Calculations on ordered Nb0.5Ta0.5 (#65) with DFT-PBEsol yield an electron-phonon coupling constant λ of 1.100 and an electron mean free path at room temperature of 3.036 nm. In experiments on TaNb (alloy, Im-3m), the electron–phonon coupling constant is 0.708 (by McMillan's formula).
With DFT-r2SCAN, we obtain for Ga4N3As (P3m1) (+3% biaxial strain in the (10-10) plane) an electron-phonon coupling constant λ of 0.276 and an electron mean free path at room temperature of 19.55 nm.